DFT results

compound, space group, system, functional, computed energy band gap [eV], measured
C2GeRe4SiY2, No. 38, under biaxial strain of +2.4% in the (001) plane, DFT-PBEsol, 0.00, -
ordered Cd0.2Mg0.8O, No. 119, -, DFT-PBEsol, 1.81, -
Al4NbRu5, No. 83, shear strain of +4.5% between the [110] and [001] directions, optB86b-vdW, 0.00, -
ScGe2SbTe5, P3m1, -1.5% biaxial strain in the (0001) plane, HSEsol, 0.66, -
TiSi3C4, P3m1, -, HSE03, 1.51, -
CdHgS4Zn2, No. 156, under biaxial strain of +1% in the (10-10) plane, DFT-PBEsol, 0.64, -
alpha-N4Si3, -, pressurized to 1.5 GPa, HSE06@PBE, 6.10, "N4Si3 (P31c) at ambient pressure: optical gap 5.6 eV (powder, diffuse reflectance edge)"
ordered Cd0.5Hg0.5O, No. 156, -, DFT-PBE, 0.00, -
CaO5Ti2, No. 63, -, DFT-r2SCAN, 3.33, -
Pt3S5Se, No. 156, under biaxial strain of +3% in the (0001) plane, rev-vdW-DF2, 0.00, -
Ge2SbTe5Y, No. 156, under biaxial strain of -1.5% in the (0001) plane, HSE06@PBE, 0.77, -
SnSiGe2, R3m, +0.8% uniaxial strain along [0001], DFT-PBE, 0.00, -
alpha-Cl2Mg, No. 166, -, HSE06@PBE, 6.96, band gap 9.2 eV
ordered Ga0.5Al0.5Sb, No. 26, -, AM05, 0.58, -
Li2NbO6Sb, No. 146, -, DFT (LDA), 3.06, -
ordered Ge0.625Si0.375, No. 25, -, TPSS, 0.54, -
Al2AsB2N3, No. 25, pressurized to 2 GPa, rev-vdW-DF2, 0.86, -
cubic perovskite CaSnO3, Pm-3m, at 1.5 GPa, HSEsol, 3.47, "CaSnO3 (perovskite, Pnma) at ambient pressure: optical gap 4.44 eV"
w-BN, -, -, HSE06@PBE, 6.62, "BN (hexagonal (hBN), P63/mmc): optical gap 5.9 eV (electron energy loss spectroscopy)"
Br3Cl3K2Mo, No. 160, "-2.25% [0001] uniaxial strain, lateral dimensions fixed", DFT-PBE, 0.00, -
BaBiFS2, No. 129, -, HSE06@PBE, 1.31, -
θ-Al2O3, C2/m, "+2% biaxial strain in the (001) plane, other dimensions held", HSE06@PBE, 5.94, "unstrained Al2O3 (θ, C2/m): band gap 7.4 eV"
zinc-blende CdSe, No. 216, under biaxial strain of -0.75% in the (111) plane, PBEsol0, 1.79, "unstrained CdSe (sphalerite, F-43m): band gap 1.7 eV (300 K, direct)"
Mg2Cu5, I4/mmm, -1.5% biaxial strain in the (001) plane, DFT-PBE, 0.00, -
ilmenite O3SnZn, -, under biaxial strain of +1% in the (0001) plane, DFT-PBE, 0.96, "unstrained O3SnZn (R-3): optical gap 3.7 eV (at an unstated temperature, by optical absorption)"
HfReS2Se2, No. 156, under biaxial strain of +3% in the (0001) plane, DFT (LDA), 0.00, -
NbZr2O6, I4/mmm, -, SCAN, 0.00, -
BiNbS2Se2, -, "nanosheet, under an in-plane biaxial strain of +1.5%", HSE06@PBE, 1.07, -
ordered Si0.5Sn0.5, No. 194, -, DFT-PBEsol, 0.23, -
Ca3Mg, No. 225, -, DFT (LDA), 0.00, -
ordered Ge0.25Si0.75O2, No. 12, under biaxial strain of +1% in the (100) plane, PBE+D3(BJ), 3.73, -
O6PbSr2Zr, No. 12, -, HSE06@PBE, 3.55, -